Computed values

Formula, Space group, Method, Remark, Result, measured
NaMnF3, Pnma, r2SCAN+D4, -, lattice parameter along the a axis 5.737 angstrom; unit-cell parameter b 7.936 angstrom; unit cell dimension c 5.482 angstrom, "a = 5.747, b = 8.004, c = 5.548 Å (diffraction, on the paper's own axes)"
AlTi4N3, P63/mmc, vdW-DF-cx, -, shear modulus (isotropic average) 160 GPa; effective isotropic Young modulus Y 382 GPa; ν_iso 0.197; single-crystal elastic constant C11 427 GPa; single-crystal elastic constant C12 108 GPa; single-crystal elastic constant C13 110 GPa, "shear modulus = 127 GPa, Young's modulus = 310 GPa, Poisson's ratio = 0.22"
KSbSe2, P-1, optB88-vdW, -, lattice parameter along the a axis 6.467 angstrom; unit-cell parameter b 6.452 angstrom; unit cell dimension c 12.526 angstrom; unit-cell parameter α 99.00 °; unit-cell angle β 98.69 °; angle between the a and b axes 102.57 °, -
LaOs4Sb12, Im-3, PBE+D3, -, mean atomic volume 23.8 Å^3/atom, -
perovskite BaZrS3, Pnma, DFT-r2SCAN, -, cohesive energy (Ec) 5.46 eV/atom, -
Nb2AlC MAX phase, P6_3/mmc, revPBE+D3, -, shear modulus (isotropic average) 128 GPa; effective isotropic Young modulus Y 316 GPa; ν_iso 0.230; single-crystal elastic constant C11 343 GPa; single-crystal elastic constant C12 109 GPa; single-crystal elastic constant C13 132 GPa, "shear modulus = 117 GPa (polycrystal, ultrasonic speeds of sound), Young's modulus = 294 GPa (polycrystal), Poisson's ratio = 0.21 (polycrystal, ultrasonic speeds of sound)"
TbB4, P4/mbm, B3LYP, -, formation enthalpy -0.62 eV/atom, -
CaF2-type CoSi2, -, r2SCAN0, -, lattice parameter along the a axis 5.268 angstrom, a = 5.365 Å (cubic)
ZrSiS, P4/nmm, PBE+D3, -, shear modulus (isotropic average) 98.6 GPa; effective isotropic Young modulus Y 239 GPa; ν_iso 0.214; single-crystal elastic constant C11 274 GPa; single-crystal elastic constant C12 81.4 GPa; single-crystal elastic constant C13 80.8 GPa, -
CaO, -, DFT-PBEsol, without LO-TO splitting, maximum zone-center phonon frequency (no LO-TO splitting) 273 cm-1, highest zone-centre phonon = 295 cm⁻¹ (infrared dielectric response)
rock-salt YS, Fm-3m, r2SCANh, -, mean atomic volume 21.0 Å^3/atom, volume = 20.65 Å³/atom (diffraction)
α-Li3N, -, HSE06+D3, -, mean atomic volume 10.0 Å^3/atom, volume = 11.36 Å³/atom (diffraction)